a BiO$_{12}$Sc$_6$(11-20) slab (R-3) (9.4 Å film) was studied in HSE06, where its calculated band gap equals 0.00 eV.
CdCuGaHgSe$_4$ (C2) was studied in SCAN0, where its calculated band gap equals 1.69 eV.
Pt7Pd2 (P-31m) was studied in GGA-PBEsol, where its calculated band gap equals 0.00 eV.
F$_3$Tl (Pnma) was studied in HSEsol, where its calculated band gap equals 3.24 eV.
Within HSE06, the EuCd2Sb2(0001) surface (P-3m1, trigonal) (film thickness 14.9 Å) (remark: doubtful) is found to have a calculated band gap of 0.49 eV. Measurements on bulk EuCd2Sb2 (P-3m1) find a band gap of 0.52 eV (4 K, infrared transmission edge).
an AgSr$_4$(001) slab (I4/m) (6.0 Å film) was studied in HSE03, where its calculated band gap equals 0.00 eV.
a BaO$_2$Y$_2$(101) slab (I4/mmm) (7.7 Å film) was studied in r²SCAN, where its calculated band gap equals 0.00 eV.
Within HSE06, BaCoSi (P4/nmm) is found to have a calculated band gap of 0.00 eV.
Within r²SCAN, CoCr$_6$Nb$_2$NiTa$_2$ (P2/m) is found to have a calculated band gap of 0.00 eV.
a FLa$_2$NSe(110) slab (C2/m) (3.8 Å film) was studied in r²SCAN (remark: doubtful: the cells may differ in a second way, such as a distortion that only some of them made, so their differences needn't come from the stated change), where its calculated band gap equals 2.13 eV.
Ba$_2$Li$_2$PSb (P-6m2) was studied in r²SCAN, where its calculated band gap equals 1.10 eV.
Within HSE06, a (010)-oriented slab of MgTe (about 14 Å thick, with S for the outermost Te) is found to have a calculated band gap of 2.68 eV.
Within HSE06, a Mo$_3$V(110) slab (Fm-3m) (6.5 Å film) is found to have a calculated band gap of 0.00 eV.
Cu$_2$In$_2$Se$_5$Zn (Cm) was studied in r2SCAN+D4, where its calculated band gap equals 0.00 eV.
Within HSE06+D3, an isolated sheet of Bi$_2$S$_3$Sb$_4$Te$_6$ (Cm) (2 layers) is found to have a calculated band gap of 0.80 eV.
a BiInO$_2$(10-10) slab (R-3m) (8.7 Å film) was studied in HSE06, where its calculated band gap equals 0.00 eV.